DFT results

MgCd2SeTe2 (Imm2); DD-RSH-CAM; theoretical band gap: 2.24 eV
KBa2BiO (potassium barium bismuth oxide) (P4/mmm); r2SCAN; ΔHf: -1.68 eV/atom
Rb2SeCl4I2 (I4/mmm); PBEsol; static dielectric constant ε0: 12.4
AlIn2Ga2As5 (aluminum indium gallium arsenide) (Cm); PBEsol; B0: 64 GPa
NaInSe2 (C2), on the lattice of NaInS2; PBEsol; lowest zone-center optical phonon frequency (negative if imaginary): 26.93 cm-1
Ca2SiSe4 (Ama2); r2SCAN+D3(BJ); average electron effective mass: 0.52 m_0
VTl2F4 (vanadium thallium fluoride) (I4/mmm), +0.8% biaxial strain in the (001) plane; HSE06; maximum local spin moment: 2.425 Bohr magnetons; elastic strain energy: 0.671 meV per atom; average in-plane stress (tensile positive): 0.740 GPa
BaAu2ZnGa intermetallic (I-4m2); vdW-DF-cx (remark: without LO-TO splitting); highest phonon wavenumber at q = 0 (without LO–TO splitting): 177 cm-1
BaCaIrGa intermetallic (R3m); PBEsol (remark: doubtful); average vF: 2.291 10⁵ m/s
SrCr2F6 (P-31m); PBEsol+SOC; maximum local spin moment: 3.674 Bohr magnetons; largest orbital moment magnitude on any atom: 0.038 Bohr magnetons
CoPdNi4 (F-43m); MACE-MPA-0 (machine-learned potential); ΔHf: 0.14 eV/atom
V3Zn (P4/mmm); BEEF-vdW; density of states within about 0.2 eV of the Fermi energy: 0.980 states/eV per atom; average vF: 2.564 10⁵ m/s
sulfur(IV) oxide (Aea2), at 3 GPa; HSE06+D3; lattice parameter along the a axis: 5.717 angstrom; unit-cell parameter b: 5.592 angstrom; lattice constant c: 5.731 angstrom; mass per unit volume: 2.322 g cm⁻³; average nearest-neighbor distance ⟨dNN⟩: 1.423 angstrom; shortest center-to-vertex distance in the S coordination polyhedron: 1.423 angstrom [experiment: SO2 (Aea2): a = 6.07, b = 5.94, c = 6.14 Å (143 K, diffraction, on the paper's own axes); SO2 (phase not stated) at ambient pressure: density = 1.9 g/cm³]
TaTiCN (Imm2); PBEsol (remark: without LO-TO splitting); highest phonon wavenumber at q = 0 (without LO–TO splitting): 629 cm-1
MgZrTeO6 (P312), +1% biaxial strain in the (11-20) plane; HSE06; theoretical band gap: 4.30 eV
Ti3TaGe2 (P2/m); LDA; theoretical band gap: 0.00 eV
LiTiPtIn intermetallic (F-43m); MACE-MPA-0 (machine-learned potential); Hill-averaged shear modulus GH: 58.15 GPa; VRH Young's modulus: 152.4 GPa; single-crystal elastic constant C11: 173.9 GPa; single-crystal elastic constant C12: 114.2 GPa; single-crystal elastic constant C44: 90.65 GPa; isotropic Poisson ratio (VRH): 0.310
Ga2SeTe2 (Cc), -1.5% biaxial strain in the (010) plane; PBEsol; theoretical minimum vertical band gap: 0.823 eV [experiment: unstrained Ga2SeTe2 (defect zincblende, vacancies without long-range order, F-43m): band gap = 1.27 eV (optical transmission and reflectance)]
LuSc3N2O3 (Cm); HSE06; theoretical band gap: 2.95 eV
AlFeO3 (aluminum iron oxide) (Amm2); PBEsol (remark: not the ground state); net magnetization: 0.69 μ_B/atom [experiment: AlFeO3 (orthorhombic, Pna21): saturation moment per atom = 0.08 μB (powder, approximate, spontaneous magnetization per Fe)]
CaAl2Se4 (I-4); HSE06; theoretical band gap: 4.04 eV
tin monotelluride (R-3m); r2SCAN; theoretical band gap: 0.00 eV [experiment: SnTe (NaCl type, Fm-3m): band gap = 0.18 eV (at L)]
Y3GaN (yttrium gallium nitride) (Pm-3m); r2SCAN-L; ΔHf: -1.08 eV/atom
CaAg4Zn2 (I4/mmm); PBEsol; lowest zone-center optical phonon frequency (negative if imaginary): 54.18 cm-1; phonon resistivity ρph perpendicular to c at room temperature: 11.31 μΩ cm; c-axis electron-phonon resistivity at room temperature: 10.46 μΩ cm; λ: 0.347; electron mean free path λ (300 K): 11.82 nm